Calculated properties

In the lab, unstrained InSb (F-43m) shows a volume of 34.12 Å³/atom (diffraction). PET-OMAD-S+D3(BJ) (machine-learned potential) gives indium antimonide-I ([110] axis strained uniaxially by -2%) a volume per atom of 33.0 Å3/atom. DFT-r2SCAN gives ZrAl2Si (space group I4/mmm, #139) a volume per atom of 16.7 Å3/atom. HSE06+D3(BJ) predicts that HfSn2Te6 (space group P-3m1, #164) ((0001) in-plane biaxial strain of -1%) has a volume per atom of 29.2 Å3/atom. DFT-r2SCAN predicts that Li3Sc3Ag3Al2Ga (space group Imm2) (-1% biaxial strain in the (001) plane) has a volume per atom of 16.6 Å3/atom. Experiment gives unstrained CdO (Fm-3m) a volume of 12.94 Å³/atom (diffraction). TM predicts that CdO (space group Fm-3m) (-1.6% biaxial strain in the (001) plane) has a volume per atom of 12.9 Å3/atom. DFT-PBEsol predicts that Ca2AuO2Br (space group R-3m, #166) has a volume per atom of 19.4 Å3/atom. BEEF-vdW gives Ni2AuCd (space group P4/mmm) (+0.5% uniaxial strain along [100]) a volume per atom of 15.2 Å3/atom. DFT-r2SCAN predicts that MgCd2PClI2 (space group Pm, #6) has a volume per atom of 33.6 Å3/atom. DFT-r2SCAN predicts that Al4N2PAs (space group I-4, #82) has a volume per atom of 15.0 Å3/atom. rVV10 predicts that ordered Mo0.75W0.25Te2 (space group P-6m2, #187) has a volume per atom of 28.9 Å3/atom. DFT-PBEsol gives CsRbLi2Br3Cl (space group Amm2) a volume per atom of 30.9 Å3/atom. mBEEF gives Ti4V2C3 (space group P31m) a volume per atom of 12.1 Å3/atom. DFT-r2SCAN predicts that Ga7AlN5As3 (space group P3m1, #156) ((0001) in-plane biaxial strain of -1.5%) has a volume per atom of 14.7 Å3/atom. r²SCAN+rVV10 predicts that wurtzite MgSe (space group P63mc) has a volume per atom of 26.0 Å3/atom. PET-MAD-S 1.6 (machine-learned potential) gives CaTlSbI4Br2 (space group C2, #5) a volume per atom of 43.0 Å3/atom. DFT-PBEsol gives ScNb2B6 (space group P6/mmm, #191) a volume per atom of 9.2 Å3/atom. DFT (LDA) gives YBiO2I2 (space group P4mm, #99) ((001) in-plane biaxial strain of +2%) a volume per atom of 23.2 Å3/atom. DFT-r2SCAN gives Ti3C2P (space group P63/mmc, #194) a volume per atom of 11.7 Å3/atom. AM05 gives K2PdS2 (space group Cmc21, #36) a volume per atom of 24.8 Å3/atom. DFT-PBEsol predicts that ordered Cs1.5K0.5AuAs0.5P0.5 (space group Pm, #6) ((001) in-plane biaxial strain of -2%) has a volume per atom of 32.4 Å3/atom. rev-vdW-DF2 predicts that BaCdSn (space group Imm2, #44) has a volume per atom of 33.2 Å3/atom. BEEF-vdW gives titanium trialuminide (space group Pmmm, #47) a volume per atom of 16.2 Å3/atom. DFT-PBEsol gives AuInSb2 (space group P4/mmm, #123) a volume per atom of 24.3 Å3/atom. rev-vdW-DF2 gives BaPtSn (space group P-6m2, #187) a volume per atom of 29.3 Å3/atom.